{"compound": "ZnCl2", "space_group": "R-3m", "system": "at 0.5 GPa", "method": "PBE+D3(BJ)", "low-frequency dielectric constant": 9.2}
{"compound": "Ta2NbSbO10", "space_group": "Pmm2", "method": "PET-OMat-S+D3(BJ) (machine-learned potential)", "average volume per atom [Å^3/atom]": 12.7}
{"compound": "wurtzite BeO", "space_group": "P63mc", "system": "+3.6% biaxial strain in the (0001) plane", "method": "SevenNet-l3i5+D3(BJ) (machine-learned potential)", "average volume per atom [Å^3/atom]": 7.2, "experiment": "unstrained BeO (P63mc): volume = 6.90 Å³/atom (diffraction)"}
{"compound": "lithium beryllium phosphide LiBeP", "space_group": "P4/nmm", "system": "+0.5% biaxial strain in the (001) plane", "method": "PBE", "lattice strain Δd/d_0 of the (001) planes [%]": -0.209}
{"compound": "HfAl intermetallic", "space_group": "P-6m2", "method": "PET-OMat-S (machine-learned potential)", "average volume per atom [Å^3/atom]": 19.6}
{"compound": "B3 MgS", "method": "PBE", "average volume per atom [Å^3/atom]": 23.1, "experiment": "MgS (Fm-3m): volume = 17.61 Å³/atom (diffraction)"}
{"compound": "copper tin zinc oxide CuSn₂ZnO₄", "space_group": "P4mm", "method": "rev-vdW-DF2", "a-axis length [Å]": 3.861, "c [Å]": 8.932, "density [g cm⁻³]": 5.367, "mean distance to the closest neighbouring atom [Å]": 2.049}
{"compound": "ZrSiC₂", "space_group": "Cm", "system": "at 1.5 GPa", "method": "optB86b-vdW", "remark": "doubtful", "electron effective mass m* [m_0]": 1.80}
{"compound": "Li2SrTa2O7", "space_group": "I4/mmm", "system": "+3% uniaxial strain along [001]", "method": "PET-OMAD-S+D3(BJ) (machine-learned potential)", "ΔE vs. the undeformed cell [meV atom⁻¹]": 2.495, "uniaxial stress (+ tensile, − compressive) [GPa]": 2.375}
{"compound": "tantalum tungsten oxide TaWO₄", "space_group": "Cmmm", "system": "at 5 GPa", "method": "PBEsol", "DOS near E_F (about ±0.2 eV) [states/eV per atom]": 0.464}
{"compound": "GeSb₂O₆", "space_group": "R3", "system": "on the lattice of SnSb2O6", "method": "PBEsol", "calculated bandgap [eV]": 0.98}
{"compound": "orthorhombic GeS", "space_group": "Pnma", "system": "-1.2% biaxial strain in the (100) plane", "method": "rev-vdW-DF2", "a-axis length [Å]": 10.61, "b-axis length [Å]": 3.640, "c [Å]": 4.227, "density [g cm⁻³]": 4.259, "mean distance to the closest neighbouring atom [Å]": 2.455, "shortest bond length from Ge to its first coordination sphere [Å]": 2.455, "experiment": "GeS (orthorhombic layered, Pnma): a = 10.494, b = 3.642, c = 4.305 Å (single crystal, 300 K, single-crystal XRD, on the paper's own axes); unstrained GeS (Pnma): density = 4.24 g/cm³ (single crystal, 298 K)"}
{"compound": "WMoSe4", "system": "sheet, +1% biaxial strain in its plane", "method": "PBE+SOC", "conduction band minimum below the vacuum level [eV]": 3.77}
{"compound": "titanium niobium oxide Ti₃NbO₈", "space_group": "Immm", "method": "PBEsol", "E_form [eV atom⁻¹]": -2.99}
{"compound": "AlB₇N₈", "space_group": "Imm2", "method": "PBE+D3(BJ)", "average volume per atom [Å^3/atom]": 9.7}
{"compound": "tantalum vanadium selenide TaVSe₅", "space_group": "I4mm", "system": "at 4 GPa", "method": "PBEsol", "average volume per atom [Å^3/atom]": 32.7}
{"compound": "ordered InGa₀.₅Al₀.₅Se₃", "space_group": "P-6m2", "method": "PBEsol", "lowest optical-branch frequency at the BZ center (negative for an imaginary mode) [cm-1]": -118.0}
{"compound": "In2AlBN4", "space_group": "Cm", "system": "on the lattice of Ga2AlBN4", "method": "PBEsol", "electron effective mass m* [m_0]": 0.31}
{"compound": "rubidium tungsten oxide Rb₂WO₄", "space_group": "C2/m", "method": "PBEsol", "calculated bandgap [eV]": 4.60}
{"compound": "GaAsP₂S₆", "space_group": "R3", "method": "rVV10", "remark": "without LO-TO splitting", "highest optical phonon frequency at Γ [cm-1]": 510}
{"compound": "ordered Zn₀.₅Hg₀.₅Se₀.₂₅Te₀.₇₅", "space_group": "Pmm2", "method": "PBE", "calculated bandgap [eV]": 0.00}
{"compound": "InAlP2", "space_group": "P3m1", "system": "-1% biaxial strain in the (11-20) plane", "method": "GFN1-xTB (tight binding)", "average volume per atom [Å^3/atom]": 23.5}
{"compound": "CoCuAl₅ intermetallic", "space_group": "Cm", "method": "PBEsol", "shortest bond length from Al to its first coordination sphere [Å]": 2.475, "maximum distance from Al to its first-shell neighbors [Å]": 3.037}
{"compound": "ordered GaAs₀.₅Sb₀.₅", "space_group": "Ima2", "method": "PBE", "relative energy vs. R3m ordering [meV atom⁻¹]": -1.737}